DFT results

PtNiGeSi in Pmn21 by PBEsol -> N(E) within ~0.2 eV of EF 0.293 states/eV per atom
(010)-oriented Hf2TiCN2 surface in Imm2, film 6.8 angstroms in thickness by r²SCAN -> surface formation energy 1.66 J/m^2
InTe in Fm-3m by revPBE -> formation enthalpy -0.30 eV/atom [experimental value: InTe (I4/mcm): formation enthalpy = -71.2 kJ/mol, or -0.369 eV/atom (298.15 K, direct synthesis in a calorimetric bomb)]
BaNa9 in P-6m2, (11-20) surface, 5.8 Å film by WC -> theoretical E_gap 0.00 eV
FeB4 in Pnnm, (010) surface, 10.5 Å film by MACE-MPA-0 (machine-learned potential) -> surface formation energy 3.07 J/m^2
ordered AlP0.75As0.25 in Amm2, point defect V_P^{0} (site 1 of 2), cell size N_atoms = 32 by PBEsol (remark: doubtful) -> M_tot per cell 0.324 Bohr magnetons, largest single-site spin moment (m_max) 0.029 Bohr magnetons
B11 ZrAg in P4/nmm, (001) surface, 6.5 Å film by r²SCAN -> N(E) within ~0.2 eV of EF 1.953 states/eV per atom
(001)-oriented pyrite CuS2 surface, film 5.7 angstroms in thickness by PBE+D3 -> N(E) within ~0.2 eV of EF 0.831 states/eV per atom
NbSi3C4 in P3m1 by LDA -> formation enthalpy -0.05 eV/atom
GaAl3As4 in P-3m1, Ge substituting for Al (site 2 of 2), 1 in 12 by r²SCAN (remark: doubtful: it includes the strain energy of another functional's geometry) -> ΔE_sub 1.28 eV
WGeSi in Cm by PBEsol -> atomic volume 14.2 Å³ per atom
LiSbTe2 in P-3m1 by PBEsol -> incompressibility 35 GPa
Mn2CoNiP2 in P21/m by revPBE -> net magnetic moment μ 0.87 Bohr magnetons per atom
Ge5Si2C in P3m1, point defect In_Ge (site 4 of 5), doped with 20% indium by GFN1-xTB (tight binding) -> N(E) within ~0.4 eV of EF 0.202 states/eV per atom
(010)-oriented Sc2Nb2AuAg surface in Cm, film 4.5 angstroms in thickness by PBE -> nearest-neighbor distance averaged over all atoms 2.801 Å, slab thickness d between the centres of the outermost atoms 3.258 Å, shortest interatomic distance d_min 2.437 Å
fluorite-type LuH2, point defect N_H, 1/16 substitution by PW91 (remark: doubtful) -> N(E) within ~0.4 eV of EF 0.172 states/eV per atom
delta-WN in P-6m2, (11-20) surface, 8.6 Å film by PBE -> nearest-neighbor distance averaged over all atoms 2.138 Å, slab thickness d between the centres of the outermost atoms 7.032 Å, shortest interatomic distance d_min 2.098 Å
(010)-oriented ordered Si0.5Ge0.5 surface in Imm2, 6.5-Å-thick slab passivated with hydrogen by PBE -> ionization energy 4.59 eV
TlI in Cmcm, sheet, 3 layers by LDA -> energy of cleavage 0.39 J/m^2
ordered AlP0.5As0.5 in P3m1, point defect Be_Al (site 4 of 6), 1/24 substitution by LDA -> cell parameter a 3.890 Å, c-axis length 19.14 Å, average bond length at the dopant site (4 nearest neighbors) 2.234 Å, volume change per atom -1.181 %
(100)-oriented theta-Al2O3 surface, film 5.7 angstroms in thickness by HSE06@PBE -> theoretical E_gap 6.11 eV [experimental value: bulk Al2O3 (θ, C2/m): band gap = 7.4 eV]
CdCl2-type CoCl2, sheet, thickness 1 layer by LDA -> theoretical E_gap 0.00 eV [experimental value: CoCl2 (R-3m): band gap = 3.9 eV (film, 1 layer, scanning tunnelling spectroscopy at low temperature)]
2H-MoS2 in P63/mmc, point defect Bi_S, 1/16 substitution by PBE+D3(BJ) -> M_tot per cell 0.958 Bohr magnetons, largest single-site spin moment (m_max) 0.149 Bohr magnetons
(100)-oriented RuCoNiCu surface in I-4m2, film 5.3 angstroms in thickness by LDA (remark: doubtful: it includes the strain energy of another functional's geometry) -> surface formation energy 2.94 J/m^2
Mg2TiGeO6 in R3, point defect Ga_Ti, 1/4 substitution by PBEsol -> ΔE_sub 5.81 eV
Co3Ir in Pmm2 by RPBE (remark: doubtful: it includes the strain energy of another functional's geometry) -> formation enthalpy 0.02 eV/atom
PtPd5Si3 in Amm2, (010) surface, 11.1 Å film by PBEsol -> surface formation energy 1.73 J/m^2
CdI2-type SnSe2 by HSE06@PBE -> theoretical minimum direct energy gap 1.449 eV [experimental value: smallest direct gap = 1.97 eV (CdI2 type, single crystal, 77 K, allowed direct transitions, optical absorption edge)]
zinc blende GaP in F-43m, point defect Mg_Ga, doped with 12.5% magnesium by PBE -> cell parameter a 5.545 Å, average bond length at the dopant site (4 nearest neighbors) 2.464 Å, volume change per atom 2.149 %
ordered LaAl0.5Ga0.5O3 in R-3 by GW (G0W0 from PBE) -> theoretical E_gap 6.48 eV
In2SeS in P-6m2 by PBE+D3(BJ) -> cell parameter a 3.956 Å, c-axis length 16.48 Å
(110)-oriented CrFeNiCu surface in P4mm, film 5.2 angstroms in thickness by PBE (remark: doubtful) -> N(E) within ~0.2 eV of EF 0.981 states/eV per atom, DOS spin polarization near EF -27.91 %, largest single-site spin moment (m_max) 3.070 Bohr magnetons